First-principles data

- CsNdS2 (space group P63/mmc), at 3 GPa: DFT-PBEsol volume 28 Å³ per atom
- SnBaNaK (space group F-43m): B1WC theoretical band gap 1.4 eV
- Co2FeAl (space group Fm-3m), +1.5% uniaxial strain along [111], other dimensions held: DFT-PBEsol density of states within about 0.2 eV of the Fermi level 0.277 states/eV per atom, mean Fermi velocity 6.032 10⁵ m/s, spin polarisation near the Fermi level 58.02 %, largest spin moment on one atom 2.747 μB, energy relative to the unstrained cell 3.078 meV/atom, uniaxial stress, positive in tension 5.760 GPa [experiment: CoFe0.5Al0.5 (Pm-3m): ordered moment = 2.68 μB (film, 10 nm, for Fe, 300 K, XMCD sum rules)]
- TiHfZnMgN₄ (space group P2/m), under biaxial strain of -1.2% in the (001) plane: DFT-r2SCAN lattice constant a 5.248 Å, lattice constant b 3.074 Å, lattice constant c 5.392 Å, density 7.502 g/cm³, mean distance to the nearest neighbour 2.130 Å, shortest distance from Hf to its first shell of neighbours 2.163 Å
- Zn₄P₂IBr (space group I-4): DFT-HSE06 theoretical band gap 2.8 eV
- TiTa2W (space group Immm): PET-OMAD-S (machine-learned potential) highest zone-centre vibration of the computed cell 220.2 cm⁻¹
- Na2ZnGeTe4 (space group I-4): DFT-r2SCAN (remark: without LO-TO splitting) top optical phonon 226 cm⁻¹
- CaNi3ZnAl (space group P2/m), -1.5% uniaxial strain along [100]: DFT-HSE06 theoretical band gap 0.0 eV
- WNb₂HfO₁₀ (space group P4mm): r2SCAN+rVV10 mean electron mass 0.90 electron masses
- NbCo4Al (space group F-43m): WC (remark: doubtful: it includes the strain energy of another functional's geometry) energy of formation -0.3 eV per atom
- Pt₃Cu₂ (space group P-3m1): PET-OMAD-S (machine-learned potential) energy of formation 0.1 eV per atom
- InHgSbS (space group Cm): DFT-PBEsol theoretical band gap 0.0 eV
- Ag₃CuNa₂Cl₆ (space group C2): PET-OMat-S (machine-learned potential) shear modulus (Hill average) 3.93 GPa, Young's modulus (Hill average) 11.23 GPa, highest zone-centre vibration of the computed cell 220.3 cm⁻¹, Poisson's ratio (Hill average) 0.429, longitudinal speed of sound in a polycrystal 3.078 km/s, transverse speed of sound in a polycrystal 1.086 km/s
- NiGe (space group P4/nmm): HISS (remark: without LO-TO splitting) top optical phonon 288 cm⁻¹
- Ni₁₀PdMn (space group C2/m): HSEsol net moment 1.1 μB per atom
- ZrHfO₄ (space group P-4m2): vdW-DF3-opt2 theoretical smallest direct gap 4.331 eV
- InS (space group R3m), under biaxial strain of -3.6% in the (0001) plane: HSE06+D3(BJ) theoretical band gap 2.4 eV [experiment: unstrained InS (orthorhombic, Pnnm): band gap = 2.07 eV (4.2 K)]
- Sn2CGe (space group P63mc): DFT-PBEsol (remark: without LO-TO splitting) top optical phonon 529 cm⁻¹
- SnBe₂GeP₄ (space group I-4), under biaxial strain of -1.5% in the (001) plane, other dimensions fixed: DFT-HSE06 mean distance to the nearest neighbour 2.211 Å, shortest distance from Be to its first shell of neighbours 2.145 Å, longest distance from Be to its first shell of neighbours 2.169 Å
- ZrSiSe (space group P4/nmm): SCAN+rVV10 theoretical band gap 0.0 eV
- ZrV3C4 (space group Pm-3m), on the lattice of ZrTa3C4: DFT-HSE06 theoretical band gap 0.0 eV
- Al₃GaInN₅ (space group R3m): optB88-vdW theoretical band gap 1.2 eV
- Ca3SrO4 (space group Cmmm): MACE-MPA-0 (machine-learned potential) energy of formation -3.0 eV per atom
- MoVN (space group P4/nmm): DFT-HSE06 volume 11 Å³ per atom